Formula  Symmetry  Case  Functional  Remark  Result  experimental value
CoTiGe  P-62m  -  DFT-PBEsol  -  spin polarization near the Fermi level 6.11 %; maximum atom-resolved spin moment 0.142 Bohr magnetons  -
BI3  P63/m  at 8 GPa  HSE06+D3  -  calculated minimum direct band gap 2.593 eV  -
Sn<sub>2</sub>Ge<sub>3</sub>C  P3m1  -  DFT-PBEsol  -  lowest ω<sub>opt</sub>(Γ) (< 0 if imaginary) 42.02 cm⁻¹  -
ordered Cd<sub>0.4</sub>Hg<sub>0.4</sub>Zn<sub>0.2</sub>S  R3m  (0001) biaxial strain, ε = +1.5%  DFT-r2SCAN  -  lowest ω<sub>opt</sub>(Γ) (< 0 if imaginary) 19.63 cm⁻¹  -
ordered Ta<sub>0.5</sub>Nb<sub>0.5</sub>SSe  P3m1  -  r2SCAN+D3(BJ)  -  ΔE<sub>f</sub> -1.1 eV/atom  -
cadmium germanium phosphide chalcopyrite  -  -1% strain applied along the [001] axis  DFT-HSE06  -  mean transverse strain ε<sub>trans</sub> 0.349 %  -
Ag<sub>2</sub>Ti  P6/mmm  -  PET-OMat-S (machine-learned potential)  -  shear modulus (VRH average) 35.36 GPa; VRH Young's modulus 95.48 GPa; total-energy difference E − E_P4/nmm 125.4 meV/atom; ν<sub>VRH</sub> 0.350; longitudinal sound velocity v<sub>l</sub> (polycrystalline) 4.257 km/s; isotropic aggregate V<sub>S</sub> 2.044 km/s  -
BiAlSe  P2<sub>1</sub>/m  +1.2% strain applied along the [010] axis  rVV10  without LO-TO splitting  highest phonon wavenumber at q = 0 (without LO–TO splitting) 362 cm⁻¹  -
SrFeOsO6  P312  -  DFT-r2SCAN  doubtful  highest Γ-point phonon frequency of the simulation cell 754.8 cm⁻¹  -
TaMgN<sub>2</sub>  I4<sub>1</sub>/amd  -  DFT-PBEsol  -  ΔE<sub>f</sub> -1.2 eV/atom  -
InNbTaC  P-6m2  -  PET-MAD-S 1.6 (machine-learned potential)  without LO-TO splitting  highest phonon wavenumber at q = 0 (without LO–TO splitting) 600 cm⁻¹  -
ordered AlP<sub>0.5</sub>As<sub>0.5</sub>  P3m1  (0001) biaxial strain, ε = -1.2%  GFN1-xTB (tight binding)  -  atomic volume 21 A^3/atom  -
gallium niobate (GaNbO<sub>4</sub>)  C2/m  (001) biaxial strain, ε = +0.75%  DFT-r2SCAN  -  lattice constant a 12.58 Å; lattice constant b 3.823 Å; unit cell dimension c 6.592 Å; crystallographic density D<sub>x</sub> 4.992 g cm⁻³; mean NN distance 1.888 Å; minimum first-shell coordination distance d<sub>min</sub> of O 1.795 Å  GaNbO4 (C2/m): a = 12.66, b = 3.792, c = 6.615 Å (diffraction, on the paper's own axes)
PtPdNa<sub>2</sub>P<sub>2</sub>S<sub>8</sub>  Fmmm  -  optB88-vdW  -  electron effective mass m* 0.51 m₀  -
ordered Mg<sub>0.5</sub>Hg<sub>0.5</sub>SnP<sub>2</sub>  I-4  -  PET-OMAD-S (machine-learned potential)  -  elastic stiffness coefficient c<sub>44</sub> 39.17 GPa; ν<sub>VRH</sub> 0.295; longitudinal sound velocity v<sub>l</sub> (polycrystalline) 4.510 km/s; isotropic aggregate V<sub>S</sub> 2.430 km/s; Debye temperature Θ<sub>D</sub> from the average sound velocity 276.8 K  -
CuNa<sub>2</sub>SbS<sub>4</sub>  I-42m  -  DFT-HSE06  -  lowest ω<sub>opt</sub>(Γ) (< 0 if imaginary) 69.90 cm⁻¹  -
Rh<sub>4</sub>Ta<sub>3</sub>Hf  Cm  under biaxial strain of +1.6% in the (001) plane, other dimensions fixed  DFT-HSE06  -  calculated VBM–CBM gap 0.0 eV  -
GeSi<sub>2</sub>  Imma  (001) biaxial strain, ε = -3%  HLE17  -  calculated VBM–CBM gap 0.9 eV  -
FeRb<sub>2</sub>Br<sub>4</sub>  I4/mmm  -  r2SCAN+rVV10  not the ground state; doubtful: it includes the strain energy of another functional's geometry  ΔE<sub>f</sub> -1.6 eV/atom  -
ordered Cd<sub>0.6</sub>Zn<sub>0.4</sub>Se<sub>0.4</sub>Te<sub>0.6</sub>  R3m  (0001) biaxial strain, ε = -0.75%  DFT-r2SCAN  without LO-TO splitting  highest phonon wavenumber at q = 0 (without LO–TO splitting) 218 cm⁻¹  -
ordered In<sub>0.4</sub>Al<sub>0.6</sub>As<sub>0.4</sub>Sb<sub>0.6</sub>  R3m  (0001) biaxial strain, ε = -1.5%  GW (G₀W₀@r2SCAN)  -  calculated VBM–CBM gap 1.2 eV  -
potassium chloride (KCl)  -  -  DFT-PBEsol  -  hole effective mass m<sub>h</sub>* harmonically averaged over directions 1.575 m₀; shear modulus (VRH average) 10.03 GPa; VRH Young's modulus 25.50 GPa; elastic stiffness coefficient c<sub>11</sub> 43.39 GPa; elastic stiffness coefficient c<sub>12</sub> 6.13 GPa  shear modulus 9.4 GPa (sylvite, single crystal, 298 K), Young's modulus 24.1 GPa, C11 40.78 GPa, C12 6.9 GPa (sylvite, single crystal, 298 K)
LiAgAl2Te2Se2  C2  -  PET-OMat-S (machine-learned potential)  -  ΔE<sub>f</sub> -0.7 eV/atom  -
RhBa<sub>3</sub>O<sub>6</sub>  C2/m  -  DFT-r2SCAN  not the ground state  maximum atom-resolved spin moment 1.431 Bohr magnetons  -